[optPBE-vdW] Ba2LuPO6 in Fm-3m, +1.6% biaxial strain in the (001) plane: volume = 13 Å³/atom
[r2SCAN] rock-salt vanadium carbide: volume = 9 Å³/atom [measured: volume = 9.14 Å³/atom (diffraction)]
[r²SCAN+D3(BJ)-ATM] Ba₂LaTaSe₆ in No. 148: volume = 30 Å³/atom
[SOGGA] BeCdO2 in I-42d, at 1.5 GPa: volume = 10 Å³/atom